Calculated properties

When Cd2Mg2STe3 (P3m1) is calculated with AM05, the volume is 31 Å³ per atom. We ran HSE06 on Ba3SiS4O (R3m) (remark: without LO-TO splitting) and found that its highest zone-center phonon frequency is 895 cm⁻¹. We ran LDA on beta-W-type Nb3In (+0.5% (110) biaxial strain) and found that its volume is 18 Å³ per atom. Experiment gives unstrained Nb3In (Pm-3n) a volume of 18.64 Å³/atom (diffraction). We ran PET-MAD-S 1.6 (machine-learned potential) on Ga2Al2N3As (P3m1) and found that its lowest optical phonon at the zone centre (negative if imaginary) is 80.68 cm⁻¹.